formula	space group	functional	remark	mean atomic volume [Å3/atom]	experiment
Ir4CuAuZn6	C2/m	HISS	-	13.7	-
tetragonal intermetallic MnFeAl	P4/nmm, tetragonal	DFT-HSE06	doubtful	14.2	-
Na2CuCaYS4	P-42m	DFT-PBEsol	-	24.6	-
Zr6RuIn	R-3	DFT-r2SCAN	-	21.6	-
orthorhombic gold tin titanium telluride Au2SnTiTe4	Fmm2, orthorhombic	DFT-PBEsol	-	32.0	-
YMoW3Cu3O12	R-3	MACE-MPA-0 (machine-learned potential)	-	11.7	-
orthorhombic intermetallic ErPt	Pnma, orthorhombic	PET-OMat-S (machine-learned potential)	-	21.7	-
tetragonal barium gallium aluminum selenide BaGaAlSe4	P4/nbm, tetragonal	SCAN+rVV10	-	28.7	-
orthorhombic CaTiO3	-	BEEF-vdW	-	11.6	volume = 11.18 Å³/atom (diffraction)
monoclinic barium gallium tin antimonide BaGaSnSb3	P21/m, monoclinic	PET-OMAD-S (machine-learned potential)	doubtful: it relaxed to a cell whose proportions differ from the given one's by over 8%	31.0	-
tetragonal intermetallic TiIn3	I4/mmm, tetragonal	r2SCAN+SOC	-	21.0	-
cubic intermetallic RhCoZnAl	F-43m, cubic	DFT-r2SCAN	-	12.4	-